r²SCAN0 run on D022 TaPd3 (space group I4/mmm) finished: magnetization M = 0.00 μB/atom
vdW-DF3-opt2 run on FeGe(OH)6 (space group P1) finished: magnetization M = 0.29 μB/atom
vdW-DF3-opt2 run on inverse Heusler Fe2CoSi (space group F-43m) finished: magnetization M = 1.23 μB/atom [experiment: saturation moment per atom = 1.22 μB (polycrystal, 5 K, SQUID magnetometry at 5 T)]
BLYP run on CoPt3 (space group Pm-3m) (remark: in its own antiferromagnetic order) finished: magnetization M = 0.00 μB/atom [experiment: saturation moment per atom = 0.7 μB]
revPBE run on perovskite potassium nickel trifluoride (remark: in its own antiferromagnetic order) finished: magnetization M = 0.00 μB/atom
PBEsol run on cerium tritelluride (space group Cmcm) (remark: in its own antiferromagnetic order) finished: magnetization M = 0.00 μB/atom
LDA run on A15 Ti3Ir (space group Pm-3n) finished: magnetization M = 0.00 μB/atom
LAK run on hausmannite (manganese(II,III) oxide) (remark: in its own antiferromagnetic order) finished: magnetization M = 0.00 μB/atom [experiment: saturation moment per atom = 0.264 μB (body-centred tetragonal)]
rVV10 run on filled skutterudite PrRu4P12 (remark: 4f moments left out) finished: magnetization M = 0.00 μB/atom
PBE0 run on manganese metasilicate clinopyroxene (remark: in its own antiferromagnetic order) finished: magnetization M = 0.00 μB/atom
LDA run on GdIr2 (space group Fd-3m) finished: magnetization M = 2.34 μB/atom [experiment: saturation moment per atom = 2.3 μB (MgCu2 type, 0 K)]
LDA run on schreibersite (triiron phosphide) finished: magnetization M = 1.11 μB/atom [experiment: net moment = 1.38 μB/atom (extrapolated to 0 K, from the saturation magnetisation, on bulk and powder samples)]
BLYP run on orthorhombic lanthanum ferrite (remark: in its own antiferromagnetic order) finished: magnetization M = 0.00 μB/atom [experiment: saturation moment per atom = 0.0088 μB (orthorhombic perovskite, single crystal, in a saturating field, weak ferromagnetic moment of canted antiferromagnet, bulk)]
rVV10 run on K3Cr2P3S12 (space group P21/c) (remark: it relaxed far from the starting structure; in its own antiferromagnetic order) finished: magnetization M = 0.00 μB/atom
LDA run on potassium blue bronze (K3Mo10O30) finished: magnetization M = 0.00 μB/atom
HSE06+D3 run on K2Mn(SO4)2·2H2O (space group P-1) (remark: D3 may have made this false; in its own antiferromagnetic order) finished: magnetization M = 0.00 μB/atom